First-principles data

Crystal, Symmetry, Functional, Poisson's ratio (Hill average), Longitudinal speed of sound in a polycrystal [km/s], Transverse speed of sound in a polycrystal [km/s], Elastic Debye temperature [K], measured
cubic Cd6TiO8 (cadmium titanium oxide), "Fm-3m, #225", PBEsol, 0.351, 5.215, 2.500, 352.2, -
orthorhombic CaLaSi2 (calcium lanthanum silicide), "Amm2, #38", PBEsol, 0.234, 5.477, 3.227, 369.9, -
SrCaAuBi, F-43m, LDA, 0.302, 3.100, 1.651, 183.0, -
TaW2Ru, C2/m, PBEsol, 0.312, 5.159, 2.696, 359.7, -
NbTiMo2, Imm2, PBEsol, 0.343, 5.896, 2.883, 383.6, -
cubic intermetallic Ca4Co, "Pm-3m, #221", PBEsol, 0.251, 4.636, 2.673, 277.6, -
Ti6InBi, Pm-3, r2SCAN, 0.387, 4.694, 2.012, 257.0, -
Pd7Cu, Fm-3m, vdW-DF3-opt1, 0.371, 4.797, 2.170, 299.3, -
C15 SrPt2, -, PBEsol, 0.310, 3.985, 2.090, 258.8, -
orthorhombic intermetallic AlCoRhNi, "Pmmm, #47", PBEsol, 0.342, 5.855, 2.871, 420.2, -
A15 Nb3Ir, -, PET-OMAD-S (machine-learned potential), 0.318, 5.227, 2.701, 352.0, "Debye temperature 409 K (polycrystal, calorimetric, low-temperature specific heat)"
cubic CuHf3N4 (copper hafnium nitride), "Pm-3m, #221", HSE06, 0.260, 6.204, 3.535, 522.4, -